First-principles data

compound & space group & system & experimental value & method & remark & result \\
\hline
Ni₂GeSi & P4/nmm, no. 129 & - & - & GGA-PBEsol & doubtful & density of states within about 0.2 eV of the Fermi level 0.301 states/eV per atom \\
NaHoO₂ & C2/m, no. 12 & P2/m ordering, 50% unlike pairs & - & HSEsol & - & net magnetic moment 1.0 μB per atom \\
Hf2Pt3Cu3 & Pmmm & - & - & r2SCAN meta-GGA & - & lattice constant a 3.962 Å; lattice constant b 4.019 Å; lattice constant c 7.652 Å; density 15.44 g/cm³; mean distance to the nearest neighbour 2.749 Å; shortest distance from Pt to its first shell of neighbours 2.750 Å \\
SNF₃ & Pnma, no. 62 & 6 GPa & - & rev-vdW-DF2 & - & calculated band gap 3.8 eV \\
rhombohedral barium bismuthate & - & - & volume 16.52 Å³/atom (diffraction) & PET-MAD-S 1.6 (machine-learned potential) & - & volume 17 Å³ per atom \\
Ga₃AlPAs₃ & Pmm2, no. 25 & uniaxial strain ∥ [100]: +3% & - & PET-OMat-S (machine-learned potential) & - & volume 23 Å³ per atom \\
Cu₂CdSiS₃Te & Cm, no. 8 & - & - & r2SCAN meta-GGA & - & hole mass (harmonic mean over directions) 0.802 m_e \\
NbTaInC & P-3m1, no. 164 & - & - & HSE06 hybrid DFT & - & calculated band gap 0.0 eV \\
MnSnCl₆ & P312, no. 149 & - & - & N12-SX & not the ground state & largest spin moment on one atom 4.440 μB \\
K2PbCl4 & C2/m & - & - & WC & - & bulk modulus 17 GPa \\
Mg₂Cu₃SbO₆ & R-3c, no. 167 & (10-10) biaxial strain, ε_∥ = -2.4%, ε_⊥ = 0 & - & GGA-PBEsol & - & energy relative to the unstrained cell 19.38 meV/atom; mean in-plane stress, positive in tension -10.47 GPa \\
MnPd₁₁ & Immm, no. 71 & under biaxial strain of -1.6% in the (001) plane & - & PET-OMat-S (machine-learned potential) & not the ground state & volume 15 Å³ per atom \\